Computed values

InCaF₆ (Fm3̄m) was studied in r2SCAN, where its a equals 8.643 Å, its density equals 2.767 g cm⁻³ and its mean distance to the closest neighbouring atom equals 2.096 Å.

Within PBEsol, Pd₂Co₄Fe₂Mn (P3m1) is found to have an a of 2.553 Å, a lattice parameter c of 18.54 Å, a density of 9.762 g cm⁻³ and a mean distance to the closest neighbouring atom of 2.463 Å.

Within PBEsol, BiLaO₂Te (P2₁/m) is found to have an a of 7.136 Å, a lattice parameter b of 4.138 Å, a lattice parameter c of 8.025 Å, a density of 7.453 g cm⁻³, a mean distance to the closest neighbouring atom of 2.501 Å and a lattice angle β of the conventional cell of 107.4 deg.

Within PBEsol, PdFe₅Mn₂ (Imm2) (remark: not the ground state) is found to have an a of 2.491 Å, a lattice parameter b of 15.96 Å, a lattice parameter c of 4.329 Å, a density of 9.567 g cm⁻³ and a mean distance to the closest neighbouring atom of 2.382 Å.

Within HSE06, Hg₂Cd₅STe₆ (Cm) is found to have an a of 15.17 Å, a lattice parameter b of 4.580 Å, a lattice parameter c of 13.68 Å, a density of 6.183 g cm⁻³, a mean distance to the closest neighbouring atom of 2.760 Å and a lattice angle β of the conventional cell of 95.57 deg.

AlAgSiTe₄ (I4̄) was studied in HSE06, where its a equals 6.167 Å, its lattice parameter c equals 11.43 Å, its density equals 5.146 g cm⁻³, its mean distance to the closest neighbouring atom equals 2.584 Å, its minimum distance from Ag to its nearest neighbors equals 2.813 Å and its maximum first-shell Ag–neighbour separation r_max equals 2.813 Å.

WRh₂MnO₈ (Cmmm) (-2.4% biaxial strain in the (100) plane) was studied in r2SCAN, where its a equals 6.507 Å, its lattice parameter b equals 6.307 Å, its lattice parameter c equals 5.920 Å, its density equals 7.826 g cm⁻³, its mean distance to the closest neighbouring atom equals 1.921 Å and its minimum distance from W to its nearest neighbors equals 1.910 Å.

Within r2SCAN, SnTiSe4 (P-42c) (at 3 GPa) is found to have an a of 5.521 Å, a lattice parameter c of 10.55 Å, a density of 4.980 g cm⁻³, a mean distance to the closest neighbouring atom of 2.410 Å, a minimum distance from Se to its nearest neighbors of 2.387 Å and a maximum first-shell Se–neighbour separation r_max of 2.528 Å.

Within HSE06, FeRuSr₂O₆ (C2/m) (remark: doubtful: a label or description may not fit the structure that was computed) is found to have an a of 9.586 Å.

IrRuO₄ (Pmn2₁) (+2.4% biaxial strain in the (001) plane) was studied in r2SCAN, where its a equals 3.223 Å, its lattice parameter b equals 9.207 Å, its lattice parameter c equals 4.336 Å, its density equals 9.222 g cm⁻³, its mean distance to the closest neighbouring atom equals 1.950 Å and its minimum distance from O to its nearest neighbors equals 1.926 Å.

Within r2SCAN, Ga₄NP₂As (Cm) (+3% uniaxial strain along [001]) is found to have an a of 12.24 Å, a lattice parameter b of 3.703 Å, a lattice parameter c of 6.661 Å, a density of 4.803 g cm⁻³, a mean distance to the closest neighbouring atom of 2.189 Å and a minimum distance from N to its nearest neighbors of 1.981 Å.

Within r2SCAN, Fe5Co2Ni (I4/mmm) is found to have an a of 5.684 Å, a lattice parameter c of 5.688 Å, a density of 8.238 g cm⁻³, a mean distance to the closest neighbouring atom of 2.462 Å, a minimum distance from Ni to its nearest neighbors of 2.462 Å and a maximum first-shell Ni–neighbour separation r_max of 2.462 Å.

Within r2SCAN, AgCu8 (I4/mmm) is found to have an a of 2.648 Å, a lattice parameter c of 31.21 Å, a density of 9.349 g cm⁻³, a mean distance to the closest neighbouring atom of 2.517 Å and a min. NN distance for Ag of 2.648 Å.

Within r2SCAN, Ir₃Co₃Sc₂B₄ (P6/mmm) is found to have an a of 5.291 Å, a lattice parameter c of 5.795 Å, a density of 10.48 g cm⁻³, a mean distance to the closest neighbouring atom of 2.211 Å, a minimum distance from B to its nearest neighbors of 2.027 Å and a maximum first-shell B–neighbour separation r_max of 2.186 Å.

Within r2SCAN, Pd8Sn3Pb (Pm) (-1% uniaxial strain along [100]) is found to have an a of 5.697 Å, a lattice parameter b of 4.373 Å, a lattice parameter c of 8.263 Å, a density of 11.41 g cm⁻³, a mean distance to the closest neighbouring atom of 2.708 Å and a minimum distance from Pd to its nearest neighbors of 2.663 Å.

AuYO₂ (P6₃/mmc) was studied in PBEsol, where its a equals 3.533 Å, its lattice parameter c equals 11.96 Å, its density equals 8.163 g cm⁻³, its mean distance to the closest neighbouring atom equals 2.071 Å, its minimum distance from Y to its nearest neighbors equals 2.265 Å and its maximum first-shell Y–neighbour separation r_max equals 2.265 Å.

LuBaP₂O₈ (P3̄m1) (at 2 GPa) was studied in r2SCAN, where its a equals 5.320 Å, its lattice parameter c equals 7.454 Å, its density equals 4.564 g cm⁻³, its mean distance to the closest neighbouring atom equals 1.690 Å, its minimum distance from O to its nearest neighbors equals 1.528 Å and its maximum first-shell O–neighbour separation r_max equals 1.530 Å.

Within r2SCAN, NiIrSr₂ (R3m) is found to have an a of 4.183 Å, a lattice parameter c of 24.36 Å, a density of 5.751 g cm⁻³ and a mean distance to the closest neighbouring atom of 2.769 Å.

AlAuMg₂Te₄ (I4̄2m) was studied in HSE06, where its a equals 6.365 Å, its lattice parameter c equals 12.56 Å, its density equals 5.108 g cm⁻³ and its mean distance to the closest neighbouring atom equals 2.688 Å.

Within r2SCAN+D3(BJ), C₄H₅N₃O₂ (P1) (at 4.5 GPa) is found to have an a of 3.453 Å, a lattice parameter b of 5.379 Å, a lattice parameter c of 6.075 Å, a density of 1.927 g cm⁻³, a mean distance to the closest neighbouring atom of 1.168 Å and a minimum distance from H to its nearest neighbors of 1.075 Å. Experiment gives C4H5N3O2 (P1) a = 3.898, b = 5.723, c = 6.267 Å (single crystal, 104.8 K, single-crystal X-ray diffraction, on the paper's own axes).

Within r2SCAN, Ni4Ru3Al (Pmmm) (-1.5% biaxial strain in the (001) plane) is found to have an a of 3.583 Å, a lattice parameter b of 3.584 Å, a lattice parameter c of 7.391 Å, a density of 9.885 g cm⁻³, a mean distance to the closest neighbouring atom of 2.534 Å and a minimum distance from Al to its nearest neighbors of 2.534 Å.

Within r2SCAN+rVV10, ordered GeSe₀.₂₅Te₀.₇₅ (Pmc2₁) (+3% biaxial strain in the (001) plane) is found to have an a of 8.498 Å, a lattice parameter b of 4.376 Å, a lattice parameter c of 12.03 Å, a density of 5.587 g cm⁻³, a mean distance to the closest neighbouring atom of 2.696 Å and a minimum distance from Se to its nearest neighbors of 2.556 Å.

Within r2SCAN+D3(BJ), Pt2S3 (R-3m) (at 3 GPa) is found to have an a of 3.558 Å, a lattice parameter c of 46.35 Å, a density of 9.537 g cm⁻³, a mean distance to the closest neighbouring atom of 2.347 Å, a minimum distance from S to its nearest neighbors of 2.299 Å and a maximum first-shell S–neighbour separation r_max of 2.386 Å.

InGeS₃ (C2/m) (at 1.5 GPa) was studied in r2SCAN+D3(BJ), where its a equals 12.17 Å, its lattice parameter b equals 3.607 Å, its lattice parameter c equals 9.869 Å, its density equals 4.346 g cm⁻³, its mean distance to the closest neighbouring atom equals 2.303 Å and its minimum distance from Ge to its nearest neighbors equals 2.213 Å.

Within PBEsol, In₃Co₂Y₃ (P6̄2m) (remark: doubtful: the k-mesh, or the interpolation on it, may be too coarse) is found to have an a of 7.258 Å and a lattice parameter c of 3.699 Å.

Mo₄TaSe₁₀ (P1) was studied in r2SCAN+D3(BJ), where its a equals 5.791 Å, its lattice parameter b equals 6.656 Å, its lattice parameter c equals 8.847 Å, its density equals 7.293 g cm⁻³, its mean distance to the closest neighbouring atom equals 2.529 Å and its minimum distance from Ta to its nearest neighbors equals 2.556 Å.

AlScLu₂O₆ (C2/m) (+1.5% uniaxial strain along [010]) was studied in r2SCAN, where its a equals 9.254 Å, its lattice parameter b equals 5.446 Å, its lattice parameter c equals 5.288 Å, its density equals 7.710 g cm⁻³, its mean distance to the closest neighbouring atom equals 1.977 Å and its minimum distance from Lu to its nearest neighbors equals 2.159 Å.

Within HSE06+D3, TaNb2Se6H3 (Cm) (Cm order with 67% unlike pairs) is found to have an a of 5.875 Å, a lattice parameter b of 10.18 Å, a lattice parameter c of 6.971 Å, a density of 7.004 g cm⁻³ and a mean distance to the closest neighbouring atom of 2.286 Å.

Within r2SCAN, NiPtHf₂ (P2₁/m) is found to have an a of 5.305 Å, a lattice parameter b of 4.157 Å, a lattice parameter c of 6.594 Å, a density of 14.67 g cm⁻³, a mean distance to the closest neighbouring atom of 2.692 Å and a lattice angle β of the conventional cell of 108.0 deg.

Within r2SCAN, TiNb₂SiC₄ (P3m1) is found to have an a of 3.335 Å, a lattice parameter c of 10.74 Å, a density of 4.973 g cm⁻³ and a mean distance to the closest neighbouring atom of 1.997 Å.

Within HSE06+D3, C8H6S2 (P21/c) (-0.75% uniaxial strain along [001]) is found to have an a of 8.607 Å, a lattice parameter b of 5.816 Å, a lattice parameter c of 8.120 Å, a density of 1.445 g cm⁻³, a mean distance to the closest neighbouring atom of 1.195 Å and a minimum distance from H to its nearest neighbors of 1.079 Å. Measurements on C8H6S2 (P21/c) find a = 7.734, b = 5.729, c = 8.933 Å (single crystal, 133 K, single-crystal X-ray diffraction, on the paper's own axes).

Within HSE06, Al₈C₂S₇O (Cm) (-1.5% biaxial strain in the (010) plane) is found to have an a of 9.822 Å, a lattice parameter b of 6.722 Å, a lattice parameter c of 9.933 Å, a density of 2.440 g cm⁻³, a mean distance to the closest neighbouring atom of 2.049 Å and a minimum distance from S to its nearest neighbors of 2.208 Å.